Relaxed structures from a DFT study of C on La's site in LaAlO3 (R-3c)

They can include metastable forms and reference structures, such as a clean host or a free molecule. Learned potentials proposed many of the starting structures, and made any amorphous part.

A periodic cell (Al16CLa15O48, charge -2, net moment 1 μB), relaxed in HSE06 with forces of up to 0.18 eV/Å left:
80
Lattice="-5.3688 3.0997 8.7405 -5.3688 -3.0997 -8.7405 0 -6.1993 8.7405" pbc="T T T"
Al -5.372 -3.082 -8.67
C -5.858 -2.241 -4.862
Al -5.371 -6.136 -4.373
O -6.623 -2.417 -3.564
O -5.15 -4.722 -3.155
O -3.879 -2.222 -3.055
Al -5.309 -3.122 -2.202
O -6.773 -3.951 -1.237
O -5.628 -1.543 -1.161
La -5.378 -6.2 -1.088
La -2.646 -1.554 -1.056
La -8.088 -1.532 -1.042
O -4.063 -3.738 -0.945
Al -2.695 -4.651 0.001
O -5.146 -7.651 0.983
O -9.346 -0.882 0.964
O -4.053 -0.934 0.976
O -6.76 -5.579 1.066
O -7.851 -3.095 1.09
La -5.368 -3.085 1.102
O -2.441 -3.102 1.083
O -1.419 -0.67 1.084
O -4.053 -5.233 1.186
O -6.701 -0.675 1.157
Al -5.307 -6.219 2.172
Al -8.099 -1.511 2.216
Al -2.65 -1.526 2.204
O -9.36 -2.492 3.206
O -4.067 -2.491 3.151
O -6.631 -7.291 3.278
O -3.885 -6.731 3.305
O -5.632 -4.721 3.32
La -8.085 -4.596 3.281
La -2.651 -4.622 3.26
O -8.056 0.002 3.289
La -5.449 -0.022 3.269
O -3.036 -0.009 3.284
O -1.435 -2.318 3.39
O -6.715 -2.247 3.361
Al -5.374 -3.119 4.382
Al -8.063 1.528 4.355
Al -2.789 1.552 4.378
La -5.287 -6.274 5.412
O -9.387 -4.018 5.37
O -4.01 -3.993 5.362
La -2.642 -1.563 5.39
La -8.101 -1.496 5.408
O -5.116 -1.539 5.446
O -6.637 0.688 5.382
O -7.793 -6.207 5.453
O -2.466 -6.19 5.467
O -1.33 -3.764 5.572
O -6.705 -3.71 5.588
O -3.967 0.905 5.613
Al -8.044 -4.645 6.563
Al -2.692 -4.646 6.558
Al -5.36 -0.006 6.569
O -9.406 -5.565 7.535
O -6.747 -0.918 7.519
O -4.031 -5.553 7.556
O -1.347 -5.3 7.727
O -8.302 -3.098 7.661
La -5.395 -3.087 7.663
O -2.909 -3.101 7.657
O -5.559 1.543 7.673
O -6.726 -5.273 7.774
O -4.074 -0.658 7.773
Al -5.376 -6.195 8.722
Al -2.722 -1.549 8.744
O -6.731 -2.476 9.745
O -5.117 -4.657 9.843
La -2.643 -4.729 9.847
La -8.101 -4.682 9.904
O -4.053 -2.171 9.928
La -5.361 0.099 9.9
Al -5.357 -3.092 10.921
O -6.648 -3.985 11.95
O -5.56 -1.544 12.023
O -3.979 -3.707 12.102
La -5.398 -3.079 14.221

A periodic cell (Al16CLa15O48, charge -3), relaxed in HSE06:
80
Lattice="-5.3688 3.0997 8.7405 -5.3688 -3.0997 -8.7405 0 -6.1993 8.7405" pbc="T T T"
Al -5.368 -3.11 -8.694
C -5.387 -1.887 -5.085
Al -5.37 -6.156 -4.387
O -5.35 -4.648 -3.303
O -6.877 -2.308 -3.056
O -3.882 -2.261 -3.048
Al -5.365 -3.135 -2.228
La -5.361 -6.195 -1.17
O -6.666 -4.063 -1.108
O -4.008 -4.008 -1.142
La -8.07 -1.555 -1.07
La -2.661 -1.568 -1.078
O -5.4 -1.691 -0.942
O -5.342 -7.573 0.822
O -8.025 -3.006 0.937
O -2.652 -3.004 0.928
O -1.434 -0.68 1.045
La -5.37 -3.085 1.086
O -9.349 -0.738 1.063
O -6.721 -0.647 1.145
O -6.783 -5.366 1.217
O -4.048 -5.271 1.175
O -4.072 -0.718 1.175
Al -5.366 -6.164 2.104
Al -8.095 -1.529 2.199
Al -2.643 -1.534 2.198
O -6.596 -7.14 3.217
O -4.066 -7.052 3.191
O -9.329 -2.536 3.215
O -4.003 -2.492 3.186
O -1.371 -2.511 3.188
O -6.681 -2.422 3.16
La -8.06 -4.638 3.274
La -2.677 -4.642 3.273
La -5.378 -0.02 3.253
O -5.408 -4.749 3.398
O -7.934 -0.111 3.421
O -2.834 -0.116 3.423
Al -5.371 -3.112 4.364
Al -8.047 1.49 4.384
Al -2.7 1.492 4.385
O -8.039 -6.101 5.273
O -2.643 -6.103 5.273
O -5.334 -1.435 5.268
La -5.366 -6.392 5.372
La -8.138 -1.505 5.415
La -2.605 -1.521 5.412
O -9.414 -3.816 5.544
O -1.379 -3.76 5.522
O -6.76 -3.698 5.527
O -6.689 0.876 5.544
O -4.094 0.946 5.509
O -4.041 -3.774 5.552
Al -8.04 -4.669 6.547
Al -2.698 -4.674 6.546
Al -5.362 -0.024 6.535
O -9.381 -5.597 7.541
O -1.303 -5.54 7.517
O -6.685 -0.967 7.542
O -3.972 -0.889 7.498
O -3.977 -5.601 7.587
O -6.699 -5.527 7.559
La -5.367 -3.128 7.608
O -8.084 -3.262 7.841
O -2.714 -3.26 7.835
O -5.391 1.392 7.807
Al -5.367 -6.208 8.713
Al -8.043 -1.575 8.738
Al -2.699 -1.571 8.735
O -5.33 -4.532 9.649
La -8.133 -4.734 9.869
La -2.615 -4.736 9.854
O -6.742 -2.225 9.932
O -4.092 -2.133 9.878
La -5.371 0.082 9.895
Al -5.367 -3.095 10.895
O -6.701 -4.016 11.921
O -3.939 -3.942 11.873
O -5.385 -1.683 12.184
La -5.373 -3.101 14.214

A periodic cell (Al16CLa15O48, charge +1), relaxed in DD-RSH-CAM with forces of up to 0.12 eV/Å left:
80
Lattice="-5.3688 3.0997 8.7405 -5.3688 -3.0997 -8.7405 0 -6.1993 8.7405" pbc="T T T"
Al -5.383 -6.146 -4.396
Al -2.74 -1.585 -4.405
Al -8.137 -1.497 -4.167
O -5.407 -4.637 -3.301
O -4.031 -2.18 -3.19
O -6.824 -2.217 -3.081
Al -5.381 -3.094 -2.253
La -5.292 -6.151 -1.157
O -3.986 -3.923 -1.189
La -2.712 -1.573 -1.181
O -6.685 -4 -1.086
La -8.035 -1.552 -1.022
O -5.363 -1.638 -0.937
Al -8.068 -4.624 0.01
O -5.081 -7.553 0.824
O -2.513 -2.907 0.858
O -7.977 -3.047 1.019
O -9.292 -0.721 1.002
La -5.442 -3.09 1.057
O -6.769 -5.519 1.184
O -4.037 -5.118 1.168
O -6.645 -0.686 1.171
O -3.893 -0.654 1.214
O -1.215 -0.315 1.764
Al -5.216 -6.187 2.07
Al -2.77 -1.771 2.205
Al -8.111 -1.509 2.207
C -1.53 0.332 2.794
O -6.587 -7.784 3.08
O -4.085 -2.53 3.139
O -3.905 -6.894 3.178
O -1.439 -2.559 3.217
O -9.385 -2.466 3.192
O -6.713 -2.394 3.246
La -2.658 -4.72 3.308
La -8.077 -4.564 3.267
La -5.464 -0.017 3.296
O -5.57 -4.9 3.424
O -7.944 -0.067 3.368
O -2.501 -0.168 3.485
Al -5.39 -3.112 4.376
O -7.879 -6.051 5.213
O -5.214 -1.449 5.32
O -2.608 -6.145 5.389
La -8.161 -1.498 5.392
La -5.336 -6.239 5.476
O -4.034 -3.874 5.451
O -9.377 -3.788 5.493
O -6.733 0.814 5.529
O -1.334 -3.829 5.569
O -6.712 -3.683 5.575
La -2.62 -1.642 5.597
O -4.1 0.977 5.581
Al -2.7 -4.666 6.536
Al -8.036 -4.636 6.528
Al -5.391 -0.001 6.568
O -9.384 -5.608 7.412
O -6.689 -0.96 7.526
O -6.703 -5.502 7.578
O -4.03 -5.519 7.575
La -5.463 -3.063 7.59
O -4.009 -0.748 7.623
O -2.804 -3.117 7.673
O -1.383 -5.473 7.756
O -8.119 -3.224 7.824
O -5.564 1.495 7.92
Al -5.366 -6.201 8.732
Al -10.589 -6.093 8.703
Al -8.035 -1.527 8.718
La -2.862 -4.489 9.616
O -5.329 -4.545 9.687
La -8.026 -4.691 9.885
O -6.724 -2.24 9.905
O -4.045 -2.217 9.882
La -5.338 0.005 9.874
Al -5.369 -3.093 10.926
O -3.872 -4.027 11.928
O -6.628 -3.996 11.976
O -5.359 -1.679 12.156
La -5.443 -3.064 14.194

A periodic cell (Al16CLa15O48, net moment 1 μB), relaxed in DD-RSH-CAM:
80
Lattice="-5.3688 3.0997 8.7405 -5.3688 -3.0997 -8.7405 0 -6.1993 8.7405" pbc="T T T"
C -6.679 -2.823 -5.864
Al -5.379 -6.149 -4.39
Al -2.733 -1.581 -4.403
Al -8.103 -1.53 -4.251
O -5.382 -4.647 -3.286
O -4.013 -2.187 -3.173
O -6.803 -2.213 -3.089
Al -5.378 -3.099 -2.247
O -3.986 -3.926 -1.172
La -2.709 -1.56 -1.175
La -5.306 -6.16 -1.147
O -6.687 -4.008 -1.099
La -8.043 -1.554 -1.039
O -5.371 -1.65 -0.934
Al -5.369 -0.004 -0.008
O -5.084 -7.553 0.823
O -2.524 -2.884 0.869
O -7.975 -3.042 1.007
O -9.303 -0.733 1.017
La -5.423 -3.091 1.068
O -6.768 -5.498 1.18
O -4.044 -5.131 1.188
O -6.668 -0.673 1.169
O -3.959 -0.656 1.201
O -1.286 -0.286 1.63
Al -5.261 -6.231 2.106
Al -2.736 -1.68 2.208
Al -8.104 -1.512 2.203
O -6.657 -7.662 3.012
O -4.06 -2.503 3.15
O -3.914 -6.904 3.194
O -9.367 -2.483 3.202
O -1.418 -2.549 3.212
O -6.703 -2.399 3.236
La -2.669 -4.702 3.303
La -8.075 -4.57 3.26
La -5.45 -0.013 3.291
O -5.564 -4.886 3.435
O -7.942 -0.078 3.383
O -2.503 -0.149 3.466
Al -5.386 -3.109 4.378
O -7.891 -6.068 5.193
O -5.235 -1.446 5.315
O -2.603 -6.135 5.38
La -8.159 -1.507 5.398
La -5.345 -6.262 5.464
O -4.033 -3.858 5.46
O -9.38 -3.804 5.503
O -6.724 0.823 5.533
O -1.338 -3.813 5.57
O -6.719 -3.682 5.577
La -2.605 -1.609 5.553
O -4.078 0.961 5.56
Al -2.699 -4.661 6.548
Al -8.039 -4.647 6.532
Al -5.386 -0.006 6.566
O -9.391 -5.623 7.431
O -6.694 -0.964 7.527
O -6.708 -5.518 7.563
O -4.035 -5.536 7.563
La -5.442 -3.074 7.6
O -4.009 -0.764 7.611
O -1.378 -5.475 7.73
O -2.802 -3.137 7.699
O -8.125 -3.232 7.833
O -5.559 1.477 7.912
Al -8.038 -1.529 8.73
Al -2.699 -1.539 8.749
Al -10.634 -6.113 8.756
O -5.342 -4.533 9.671
La -2.83 -4.541 9.683
La -8.039 -4.69 9.885
O -6.731 -2.223 9.916
O -4.053 -2.198 9.891
La -5.344 0.025 9.892
Al -5.371 -3.093 10.928
O -3.939 -4.01 11.924
O -6.649 -3.999 11.965
O -5.369 -1.678 12.169
La -5.421 -3.075 14.2

A periodic cell (Al16CLa15O48, charge -1), relaxed in DD-RSH-CAM:
80
Lattice="-5.3688 3.0997 8.7405 -5.3688 -3.0997 -8.7405 0 -6.1993 8.7405" pbc="T T T"
Al -5.366 -3.081 -8.666
C -5.976 -2.347 -4.89
Al -5.367 -6.126 -4.372
Al -2.704 -1.567 -4.384
O -6.578 -2.467 -3.682
O -5.125 -4.721 -3.158
O -3.948 -2.166 -3.109
Al -5.266 -3.142 -2.19
O -6.728 -3.976 -1.228
O -5.635 -1.559 -1.188
La -5.361 -6.201 -1.105
La -2.628 -1.562 -1.066
O -4 -3.728 -0.989
La -8.105 -1.54 -1.018
Al -2.685 -4.647 0.007
O -5.149 -7.639 0.962
O -9.365 -0.881 0.993
O -4.095 -0.94 1.006
O -6.792 -5.594 1.143
O -7.873 -3.091 1.063
La -5.372 -3.072 1.095
O -2.452 -3.083 1.069
O -6.733 -0.658 1.12
O -1.454 -0.639 1.065
O -4.077 -5.205 1.164
Al -5.267 -6.208 2.146
Al -8.105 -1.51 2.217
Al -2.656 -1.532 2.202
O -9.336 -2.502 3.225
O -4.044 -2.534 3.178
O -6.545 -7.462 3.322
O -3.885 -6.784 3.269
La -8.084 -4.579 3.271
La -2.638 -4.629 3.257
O -6.685 -2.275 3.297
O -8.022 -0.017 3.312
La -5.456 -0.026 3.262
O -3.031 -0.028 3.303
O -5.615 -4.791 3.371
O -1.413 -2.317 3.363
Al -5.384 -3.114 4.376
O -7.77 -6.222 5.412
O -2.504 -6.149 5.436
O -9.411 -4.029 5.409
O -4.049 -3.954 5.442
La -2.681 -1.609 5.408
La -8.085 -1.498 5.403
O -5.16 -1.51 5.406
O -6.683 0.711 5.45
La -5.272 -6.147 5.518
O -6.736 -3.697 5.551
O -1.359 -3.737 5.555
O -3.99 0.932 5.592
Al -8.041 -4.645 6.559
Al -2.671 -4.638 6.568
Al -5.359 -0.001 6.571
O -9.35 -5.587 7.557
O -3.98 -5.574 7.597
O -6.701 -0.933 7.559
O -6.658 -5.278 7.693
O -1.294 -5.317 7.668
O -8.272 -3.112 7.683
La -5.401 -3.058 7.685
O -2.874 -3.127 7.698
O -4.025 -0.683 7.695
O -5.531 1.521 7.705
Al -5.38 -6.197 8.728
Al -2.723 -1.552 8.743
La -2.676 -4.719 9.796
O -5.148 -4.642 9.822
O -6.772 -2.47 9.803
La -8.095 -4.694 9.899
O -4.105 -2.143 9.884
La -5.369 0.103 9.911
Al -5.36 -3.085 10.922
O -6.607 -3.998 11.992
O -3.912 -3.703 12.024
O -5.543 -1.556 12.047
Al -2.841 -4.629 13.119
La -5.418 -3.061 14.229

A periodic cell (Al16CLa15O48, charge -2, net moment 1 μB), relaxed in DD-RSH-CAM with forces of up to 0.14 eV/Å left:
80
Lattice="-5.3688 3.0997 8.7405 -5.3688 -3.0997 -8.7405 0 -6.1993 8.7405" pbc="T T T"
Al -5.37 -3.082 -8.669
C -5.877 -2.228 -4.852
Al -5.371 -6.134 -4.373
O -6.628 -2.402 -3.567
O -5.159 -4.72 -3.155
O -3.876 -2.229 -3.057
Al -5.303 -3.125 -2.2
O -6.776 -3.943 -1.237
O -5.618 -1.545 -1.164
La -5.378 -6.201 -1.09
La -2.644 -1.551 -1.055
La -8.082 -1.527 -1.041
O -4.066 -3.744 -0.946
Al -2.695 -4.652 -0.001
O -5.157 -7.653 0.987
O -9.342 -0.883 0.96
O -4.048 -0.929 0.973
O -6.753 -5.573 1.065
O -7.857 -3.096 1.09
La -5.369 -3.084 1.102
O -2.455 -3.106 1.082
O -1.417 -0.68 1.08
O -4.047 -5.244 1.183
O -6.694 -0.685 1.155
Al -5.3 -6.218 2.169
Al -8.1 -1.511 2.217
Al -2.649 -1.528 2.203
O -9.359 -2.494 3.205
O -4.071 -2.487 3.151
O -6.643 -7.283 3.29
O -3.885 -6.734 3.306
O -5.624 -4.721 3.315
La -8.085 -4.594 3.282
La -2.645 -4.623 3.261
O -8.045 0.002 3.287
La -5.447 -0.021 3.266
O -3.029 -0.011 3.279
O -6.717 -2.253 3.362
O -1.438 -2.325 3.388
Al -5.373 -3.119 4.382
Al -8.063 1.525 4.354
La -5.291 -6.271 5.413
O -9.383 -4.009 5.371
O -4.006 -3.99 5.361
La -2.638 -1.563 5.39
La -8.108 -1.496 5.404
O -5.121 -1.541 5.448
O -6.631 0.693 5.383
O -7.808 -6.204 5.458
O -2.475 -6.194 5.47
O -1.324 -3.772 5.574
O -6.698 -3.721 5.586
O -3.963 0.897 5.611
Al -8.045 -4.644 6.564
Al -2.691 -4.646 6.559
Al -5.359 -0.005 6.569
O -9.408 -5.554 7.538
O -6.752 -0.908 7.519
O -4.037 -5.546 7.553
O -1.35 -5.303 7.73
O -8.292 -3.097 7.66
La -5.393 -3.084 7.663
O -2.904 -3.097 7.655
O -5.55 1.545 7.668
O -6.727 -5.278 7.773
O -4.077 -0.659 7.775
Al -5.374 -6.196 8.721
Al -2.725 -1.549 8.744
O -6.728 -2.473 9.742
O -5.122 -4.656 9.841
La -2.642 -4.727 9.849
La -8.105 -4.69 9.907
O -4.05 -2.178 9.928
La -5.364 0.098 9.903
Al -5.358 -3.092 10.922
O -6.649 -3.979 11.952
O -5.552 -1.545 12.024
O -3.985 -3.713 12.105
Al -2.796 -4.644 13.12
La -5.399 -3.073 14.223

A periodic cell (Al16CLa15O48, charge -3), relaxed in DD-RSH-CAM with forces of up to 0.13 eV/Å left:
80
Lattice="-5.3688 3.0997 8.7405 -5.3688 -3.0997 -8.7405 0 -6.1993 8.7405" pbc="T T T"
Al -5.368 -3.111 -8.695
C -5.392 -1.87 -5.088
Al -5.37 -6.157 -4.387
O -5.358 -4.655 -3.294
O -6.876 -2.307 -3.057
O -3.879 -2.271 -3.052
Al -5.364 -3.137 -2.227
La -5.36 -6.194 -1.172
O -6.671 -4.054 -1.105
O -4.01 -4.011 -1.141
La -8.07 -1.553 -1.07
La -2.661 -1.566 -1.078
O -5.39 -1.688 -0.947
O -5.35 -7.575 0.822
O -8.034 -3.009 0.939
O -2.664 -3.007 0.932
O -1.432 -0.691 1.039
La -5.37 -3.085 1.087
O -9.344 -0.737 1.058
O -6.716 -0.659 1.143
O -6.774 -5.359 1.213
O -4.045 -5.281 1.169
O -4.069 -0.713 1.173
Al -5.364 -6.16 2.1
Al -8.095 -1.529 2.199
Al -2.642 -1.534 2.198
O -6.6 -7.118 3.217
O -4.067 -7.043 3.187
O -9.331 -2.531 3.218
O -4.007 -2.479 3.189
O -1.375 -2.516 3.191
O -6.684 -2.425 3.163
La -8.059 -4.637 3.275
La -2.677 -4.642 3.274
La -5.377 -0.019 3.251
O -5.395 -4.741 3.392
O -7.927 -0.108 3.416
O -2.831 -0.112 3.418
Al -5.37 -3.111 4.364
Al -8.045 1.489 4.385
Al -2.705 1.489 4.389
O -8.049 -6.107 5.279
O -2.652 -6.107 5.279
O -5.346 -1.438 5.273
La -5.367 -6.389 5.374
La -8.139 -1.508 5.414
La -2.602 -1.521 5.411
O -9.41 -3.814 5.543
O -4.035 -3.77 5.55
O -1.374 -3.772 5.52
O -6.754 -3.713 5.524
O -6.688 0.878 5.542
O -4.093 0.934 5.506
Al -8.04 -4.67 6.548
Al -2.698 -4.674 6.548
Al -5.364 -0.025 6.535
O -9.385 -5.589 7.543
O -1.307 -5.545 7.518
O -6.69 -0.957 7.544
O -3.977 -0.895 7.5
O -3.98 -5.59 7.591
O -6.705 -5.533 7.564
La -5.366 -3.129 7.607
O -8.073 -3.259 7.836
O -2.702 -3.257 7.832
O -5.383 1.393 7.802
Al -5.367 -6.207 8.714
Al -8.043 -1.575 8.737
Al -2.698 -1.572 8.735
O -5.343 -4.534 9.653
La -8.135 -4.736 9.871
La -2.61 -4.737 9.858
O -6.737 -2.22 9.93
O -4.084 -2.147 9.877
La -5.371 0.082 9.898
Al -5.367 -3.095 10.895
O -6.705 -4.008 11.925
O -3.946 -3.947 11.878
O -5.376 -1.682 12.18
La -5.375 -3.102 14.214
